Computed values

[LDA] ordered TiSe0.5S0.5 (Imm2, no. 44), +1.5% biaxial strain in the (100) plane (remark: doubtful): electronic density of states near the Fermi level (within about 0.2 eV) = 0.184 states/eV per atom
[r2SCAN] CoBi2O6 (cobalt bismuth oxide) (P1, no. 1): net magnetization = 0.2 Bohr magnetons per atom
[PBE] Li2O (Fm-3m), +1% biaxial strain in the (111) plane: softest optical mode frequency at q = 0 (negative if unstable) = 419.5 cm^-1
[PBEsol] cubic perovskite YAlO3: calculated band gap = 2.8 eV
[SevenNet-0 (machine-learned potential)] ordered CdSe0.5S0.5 (P-4m2, no. 115), +1.5% biaxial strain in the (001) plane: softest optical mode frequency at q = 0 (negative if unstable) = 51.19 cm^-1
[PBE] Li2TiMoO6 (lithium titanium molybdenum oxide) (Pmm2, no. 25): E_form = -2.3 eV per atom
[LDA] gamma-CuBr (remark: doubtful: it includes the strain energy of another functional's geometry): E_form = -0.4 eV per atom; vs expt.: formation enthalpy -106 kJ/mol (at 298 K, by solution calorimetry)
[PBE] Pb3ZrTi2O9 (lead zirconium titanium oxide) (Cmm2, no. 35), +6.75% shear strain between [010] and [100]: mean nearest-neighbour distance = 2.015 angstrom, minimum first-shell distance around Pb = 2.466 angstrom, longest Pb bond length in the first coordination shell = 2.907 angstrom
[r2SCAN] LaAlO3 (Imma), +1.2% biaxial strain in the (001) plane: ΔE vs. the undeformed cell = 4.051 meV atom⁻¹, mean in-plane stress σ∥ (positive = tensile) = 5.167 GPa
[PBEsol] LiBr (F-43m) (remark: doubtful): polycrystalline longitudinal sound velocity = 3.139 km/s; vs expt.: LiBr (Fm-3m): longitudinal speed of sound 3.62 km/s (298 K)
[B3LYP] ordered Hf0.75Zr0.25O2 (P-42m, no. 111): calculated band gap = 6.4 eV
[LDA] Ba8NBi4F (C2/m, no. 12): minimum first-shell distance around Bi = 3.389 angstrom, longest Bi bond length in the first coordination shell = 3.846 angstrom
[HSEsol] InCu3O2 (indium copper oxide) (Cmme, no. 67): calculated band gap = 0.0 eV
[SevenNet-l3i5 (machine-learned potential)] tetragonal perovskite PbTiO3, +3.6% uniaxial strain along [001], other dimensions held: ΔE vs. the undeformed cell = 2.588 meV atom⁻¹, uniaxial stress (tension positive) = 1.602 GPa
[PBE] Mg-Mn-Ga-Sn compound MgMn6Ga2Sn4 (P6/mmm, no. 191): mean atomic volume = 17 Å3/atom
[PBEsol] Ca-Yb compound CaYb (Pmmn, no. 59), -2.25% uniaxial strain along [100]: lattice constant a = 3.708 angstrom, b-axis length = 5.496 angstrom, cell parameter along the c axis = 15.11 angstrom, density = 4.596 g/cm^3, mean nearest-neighbour distance = 3.708 angstrom, minimum first-shell distance around Ca = 3.708 angstrom